Calculated properties

β-Fe₂PO₅, -0.5% uniaxial strain along [110]
functional: PBEsol
mean atomic volume: 11.1 A^3/atom
measured: unstrained Fe2PO5 (I41/amd): volume = 11.08 Å³/atom (293 K, diffraction)

Ag₂FBr (Pmmn, no. 59)
functional: PBE
mean atomic volume: 20.0 A^3/atom

BaZnOS (barium zinc oxysulfide) (Cmcm, no. 63), +2.4% biaxial strain in the (100) plane
functional: CHGNet 0.3.0 (machine-learned potential)
mean atomic volume: 20.8 A^3/atom
measured: unstrained BaZnOS (Cmcm): volume = 19.47 Å³/atom (240 K, diffraction)

Sn₂Si₃CGe₄ (R3m, no. 160), +3% biaxial strain in the (0001) plane
functional: PBE
mean atomic volume: 23.4 A^3/atom

HfTiO4 (I-4m2), +3% uniaxial strain along [001]
functional: RPBE
mean atomic volume: 13.5 A^3/atom

ordered Ba₀.₅Sr₀.₅FI (R-3m, no. 166)
functional: PET-MAD-S 1.6+D3(BJ) (machine-learned potential)
mean atomic volume: 31.1 A^3/atom

LiMgAuSn (F-43m, no. 216)
functional: WC
mean atomic volume: 18.2 A^3/atom
measured: volume = 16.89 Å³/atom (diffraction)

WC-type molybdenum phosphide
functional: PBEsol
mean atomic volume: 14.1 A^3/atom
measured: volume = 14.35 Å³/atom (diffraction)